DFT results

Crystal & Symmetry & Case & Theory & Remark & Result & experimental value \\
\hline
CSiO4 & F-43m & - & SevenNet-l3i5 (machine-learned potential) & - & lowest optical phonon at the zone centre (negative if imaginary) -195.4 cm⁻¹ & - \\
GeSc$_2$Te$_4$ & R$\bar{3}$m & - & r²SCAN+D3(BJ) & - & density of states within about 0.2 eV of the Fermi level 0.740 states/eV per atom & - \\
VOCl & Pmmn & - & SevenNet-0+D3(BJ) (machine-learned potential) & - & volume 16.4 Å³/atom & volume = 16.44 Å³/atom (diffraction) \\
GeBi3SbSe7 & P3m1 & - & PBE0@PBE & doubtful: the step to a band edge, which was taken from another method's bands, may not hold here & calculated smallest direct gap 0.969 eV & - \\
NiCu$_2$Zn & P4/mmm & - & DFT (LDA) & - & volume 10.9 Å³/atom & volume = 12.01 Å³/atom (diffraction) \\
ScGe$_2$SbTe$_5$ & P3m1 & - & rev-vdW-DF2 & - & volume 29.2 Å³/atom & - \\
Ga$_3$Al$_4$P$_2$As$_5$ & Cm & under biaxial strain of -3% in the (010) plane & DFT (PBEsol) & - & lattice constant a 16.77 Å; lattice constant b 4.050 Å; lattice constant c 9.423 Å; density 4.218 g/cm³; mean distance to the nearest neighbour 2.372 Å; shortest distance from As to its first shell of neighbours 2.400 Å & - \\
PbSnSTe & C2/m & -0.5% uniaxial strain along [010] & DFT (PBE) & - & longest distance from Sn to its first shell of neighbours 3.221 Å; mean transverse strain 0.145 % & - \\
RbTaF$_3$ & Pm$\bar{3}$m & - & DFT (PBE) & doubtful: a missing or small moment may come from starting with too little spin, or none & density of states within about 0.4 eV of the Fermi level 0.997 states/eV per atom; elastic constant C11 116.2 GPa; elastic constant C12 54.24 GPa; elastic constant C44 -7.82 GPa; highest zone-centre vibration of the computed cell 372.4 cm⁻¹ & - \\
In$_4$N$_3$P & P$\bar{4}$3m & - & DFT (PBEsol) & without LO-TO splitting & top optical phonon 488 cm-1 & - \\
LiF & - & +1% strain along the [001] axis, no transverse cell relaxation & HSE06@PBE & - & calculated smallest direct gap 10.93 eV & unstrained LiF (Fm-3m): optical gap = 12.6 eV (lowest exciton) \\
V3NiO4F4 & Ama2 & - & PBE+U & - & energy of formation -2.60 eV/atom & - \\